Zr32O9N27 (P3m1) / DFT-r2SCAN / atomic volume: 12 A^3/atom
Zn2H2O (I-4m2) / DFT-r2SCAN / atomic volume: 11 A^3/atom
Ba2Ca(BO3)2 (C2/m) / DFT-r2SCAN / atomic volume: 14 A^3/atom [experiment: volume = 13.76 Å³/atom (diffraction)]
KPtGa6 (P4/mmm) / DFT-PBEsol / atomic volume: 20 A^3/atom
Ta4S9 (tantalum sulfide) (Pmma) / r²SCAN+rVV10 / atomic volume: 20 A^3/atom
PdHf11N16 (palladium hafnium nitride) (P2) / r²SCANh / atomic volume: 11 A^3/atom
TiO2 (titanium oxide) (P-3m1) / DFT-r2SCAN / atomic volume: 12 A^3/atom [experiment: TiO2 (P42/mnm): volume = 10.41 Å³/atom (diffraction)]
BaY4Ga5 intermetallic (Cmcm) / r²SCAN+rVV10 / atomic volume: 27 A^3/atom
Ba3Sc2Te2O12 (P-4m2) / DFT-r2SCAN / atomic volume: 14 A^3/atom
Ta2O5 (tantalum oxide) (C222_1) / DFT-r2SCAN / atomic volume: 12 A^3/atom [experiment: Ta2O5 (Pmmm): volume = 12.73 Å³/atom (diffraction)]
Fr3SbTe3 (P2_13) / r²SCAN+D4 / atomic volume: 53 A^3/atom
AcSc7In8F48 (R-3) / DFT-PBEsol / atomic volume: 17 A^3/atom
TmMg7B16 (thulium magnesium boride) (P6/mmm) / DFT-PBEsol / atomic volume: 10 A^3/atom
Cu17S8 (P-1) / DFT-r2SCAN / atomic volume: 15 A^3/atom
Pt4HgSn7 intermetallic (P-43m) / BEEF-vdW / atomic volume: 24 A^3/atom
LiCdAlP2 (lithium cadmium aluminum phosphide) (I2_12_12_1) / DFT-r2SCAN / atomic volume: 19 A^3/atom
NaAlGe (sodium aluminum germanide) (R-3m) / DFT-r2SCAN / atomic volume: 22 A^3/atom [experiment: NaAlGe (P4/nmm): volume = 21.46 Å³/atom (diffraction)]
ThSi (thorium silicide) (Cmcm) / DFT-r2SCAN / atomic volume: 24 A^3/atom [experiment: ThSi (Pnma): volume = 24.08 Å³/atom (diffraction)]
La3Ag4Zn2As6 (lanthanum silver zinc arsenide) (P31m) / DFT-r2SCAN / atomic volume: 23 A^3/atom
Na2Ti4O9 (sodium titanium oxide) (C2/m) / DFT-r2SCAN / atomic volume: 12 A^3/atom
Dy6Ni16Ge7 (dysprosium nickel germanide) (Fm-3m) / DFT-r2SCAN / atomic volume: 14 A^3/atom
Cs2C14Te3 (P-1) / r²SCAN+rVV10 / atomic volume: 20 A^3/atom
Sr2Ta2O7 (strontium tantalum oxide) (Cmcm) / DFT-r2SCAN / atomic volume: 14 A^3/atom [experiment: Sr2Ta2O7 (Cmc21): volume = 13.84 Å³/atom (diffraction)]
VBO4 (P21/c) / DFT-r2SCAN / atomic volume: 13 A^3/atom